Simulation summary

According to DFT-PBE, cubic YTi4Cu3O12 (Im-3) (uniaxial strain ∥ [111]: +1.6%, transverse dimensions constant) has an avg. NN distance rNN of 2.018 Å, a distance from copper to the closest atom in its first coordination shell of 2.019 Å and a first-shell Cu bond distance (max.) of 2.045 Å.
According to DFT-PBEsol, tetragonal WCrO6 (P4/mmm) (P = 6 GPa) has a cell volume per atom of 12 Å^3/atom.
At the DFT-PBE level, cubic Hf5SiN8 (F-43m) shows a cell volume per atom of 12 Å^3/atom.
According to hybrid DFT (HSE06), a sheet of CdO (+2.4% biaxial strain in its plane) has a conduction band minimum below the vacuum level of 4.3 eV.
At the rigid-ion Morse (force field) level, monoclinic ordered Ge0.25Si0.75O2 (C2/m) ((100) biaxial strain, ε = +2%) shows a cell volume per atom of 9 Å^3/atom.
According to DFT-PBE, trigonal PdTeSe (P3m1) ((0001) biaxial strain, ε = -1.5%) (remark: doubtful) has an average band velocity magnitude at EF of 6.113 10⁵ m/s.
According to SevenNet-l3i5 (machine-learned potential), cubic ordered Sc0.25Ga0.75N (Pm-3m) ((110) biaxial strain, ε = +1%) (remark: without LO-TO splitting) has a top zone-centre optical mode of 541 1/cm.
Measurements on TiN (Fm-3m) find a volume of 9.51 Å³/atom (diffraction). At the DFT-PBE level, osbornite (TiN) shows a cell volume per atom of 10 Å^3/atom.
At the DFT-PBE level, Fe7Sn4 (P-6m2) shows a DOS near EF (about ±0.4 eV) of 0.880 states/eV per atom, a spin polarization near the Fermi level of -48.74 % and a max. atomic spin moment ms of 2.517 μ_B.
At the PBE+D3(BJ) level, MoW3S8 (Imm2) (+2.4% uniaxial strain along [001]) shows a first-shell Mo bond distance (max.) of 2.428 Å and an average Poisson strain of -0.402 %.
At the optB86b-vdW level, orthorhombic Sn2BiBr (Amm2) (P = 1.5 GPa) shows a DOS near EF (about ±0.2 eV) of 0.412 states/eV per atom and an average band velocity magnitude at EF of 6.699 10⁵ m/s.
When Cu (Fm-3m) is measured, the bulk modulus is 140 GPa (cold-drawn). At the PET-MAD-S 1.6 (machine-learned potential) level, face-centered cubic Cu shows a compression modulus of 132 GPa.
When KBr (Fm-3m) at ambient pressure is measured, the electron mass is 0.7 m_e (polaron mass, cyclotron resonance). At the PBEsol+D3(BJ) level, rock-salt KBr (Fm-3m) (at 1 GPa) shows a conduction-band effective mass of 0.36 m₀.
According to DFT-PBE, cubic ZnSnN2 (F-43m) has a cell volume per atom of 14 Å^3/atom.
Measurements on YTaO4 (P2/c) find an optical gap of 5.1 eV (at an unstated temperature, from absorption and luminescence, on a powder). According to HSE06@PBE, M'-type YTaO4 has a calculated energy gap of 6.0 eV.
When Cd0.25Zn0.75O (alloy, P63mc) is measured, the band gap is 2.46 eV (film, near-band-edge luminescence). At the DFT-PBE level, monoclinic ordered Cd0.25Zn0.75O (Cm) (P = 4 GPa) shows a calculated energy gap of 0.3 eV.